Calculated properties

Within WC, a two-dimensional structure of YF is found to have an electronic DOS in a window of about ±0.2 eV centered on the Fermi energy of 1.752 states/eV per atom.
Na9Pb4 (Cmcm) was studied in PET-OMat-S (machine-learned potential) (remark: without LO-TO splitting), where its highest phonon wavenumber at q = 0 (without LO–TO splitting) equals 166 1/cm.
Within LDA, ordered CdSe0.75S0.25 (Pm-3m) ((001)-plane biaxial strain: -1%) is found to have a V/N of 21.0 Å^3/atom.
Within PET-OMat-S (machine-learned potential), Li3SbNi2O6 (C2/c) ((100)-plane biaxial strain: +0.75%) is found to have a V/N of 10.0 Å^3/atom. Experiment gives unstrained Li3SbNi2O6 (C2/m) a volume of 9.40 Å³/atom (298 K, diffraction).
Within PBE, a two-dimensional structure of CdCl2 (+3% in-plane uniaxial strain perpendicular to the shortest lattice vector, other dimensions fixed) is found to have a minimum optical phonon frequency ω_min at the Γ point (imaginary modes negative) of 112.8 1/cm.
Within PBE+D3(BJ), WMoS2Se2 (Cm) (+1.6% uniaxial strain along [010], other dimensions held) is found to have a calculated band gap Eg of 0.74 eV. Experiment gives WMoS2Se2 (alloy, P63/mmc) an optical gap of 1.74 eV (nanostructure, UV-Vis absorbance).
ordered Mg0.2Zn0.8O (I-4m2) ((110)-plane biaxial strain: +1%) was studied in WC, where its electron band mass equals 0.19 m_0.
Within PBE, Hf2MoN3 (P-3m1) ((0001)-plane biaxial strain: +2.4%) (remark: doubtful) is found to have a total energy per atom referenced to zero strain of 12.12 meV atom⁻¹.
Al2PN (P-4m2) was studied in PBEsol, where its Voigt–Reuss–Hill shear modulus equals 57.73 GPa, its isotropic Young's modulus in the Voigt–Reuss–Hill (VRH) scheme equals 149.1 GPa, its elastic modulus C11 equals 191.4 GPa, its elastic modulus C12 equals 70.31 GPa, its elastic modulus C13 equals 97.34 GPa and its elastic modulus C33 equals 157.0 GPa.
YNbO4 (P-4m2) was studied in PBEsol, where its harmonic mean of the directional hole effective masses equals 1.338 m_0.
IrPdSi2 (Pmn21) (-1.5% biaxial strain in the (001) plane) was studied in PET-MAD-S 1.6 (machine-learned potential), where its total energy per atom referenced to zero strain equals 6.497 meV atom⁻¹ and its average in-plane stress (σxx + σyy)/2 (tensile > 0) equals -4.925 GPa.
Within r2SCAN+D4, In8SeS7 (P3m1) (at 0.5 GPa) is found to have a calculated Eg^dir of 1.190 eV.
Within r²SCAN, rock-salt GeC (Fm-3m) is found to have a lattice parameter a of 4.345 Å, a density of 6.851 g cm⁻³ and a mean nearest-neighbour distance of 2.173 Å.
Within PBEsol, Cs4GaVAs4 (I222) (-3.6% (010) biaxial strain, out-of-plane dimension fixed) is found to have a maximum site-projected spin moment of 0.000 Bohr magnetons, a total energy per atom referenced to zero strain of 16.47 meV atom⁻¹ and an average in-plane stress (σxx + σyy)/2 (tensile > 0) of -2.298 GPa.
CoNi3B2 (Fmm2) (-1.5% [001] uniaxial strain) was studied in PBE, where its electronic DOS in a window of about ±0.2 eV centered on the Fermi energy equals 0.705 states/eV per atom, its spin polarization ratio near the Fermi energy equals -15.28 %, its maximum site-projected spin moment equals 0.709 Bohr magnetons, its total energy per atom referenced to zero strain equals 2.132 meV atom⁻¹ and its uniaxial normal stress (compression negative) equals -5.447 GPa.
Within HSE06@PBE, BaSrAsI (R3m) is found to have a calculated Eg^dir of 2.026 eV.
Within PBEsol, CuAlCr4S8 (F-43m) is found to have a maximum site-projected spin moment of 2.723 Bohr magnetons. Experiment gives it an ordered moment of 2.2 μB (for Cr, 2 K, powder neutron diffraction).
Tl2As2SnS6 (P-3) (+1.2% biaxial strain in the (0001) plane) was studied in r²SCAN (remark: doubtful), where its harmonic mean of the directional hole effective masses equals 1.659 m_0.
Within PBEsol, CoCu2In (P4mm) is found to have an enthalpy of formation of 0.15 eV atom⁻¹.
LaScO3 (P3m1) was studied in HSE03, where its calculated Eg^dir equals 5.172 eV. As measured, LaScO3 (Pnma) has a band gap of 6.0 eV (onset of optical conductivity).
NaCl-type SnP (-4.5% [001] uniaxial strain) was studied in PBE+D3(BJ), where its minimum optical phonon frequency ω_min at the Γ point (imaginary modes negative) equals 86.52 1/cm.
NiGe2 (Cmce) ((001)-plane biaxial strain: -2%) was studied in rVV10, where its electronic DOS in a window of about ±0.4 eV centered on the Fermi energy equals 0.359 states/eV per atom.
Cu5S4Se (R3m) was studied in PET-MAD-S 1.6 (machine-learned potential) (remark: without LO-TO splitting), where its highest phonon wavenumber at q = 0 (without LO–TO splitting) equals 333 1/cm.
Within LDA, K2BiSbTe4 (C2/m) (in the Tl2BiSbTe4 lattice) is found to have a calculated band gap Eg of 0.73 eV.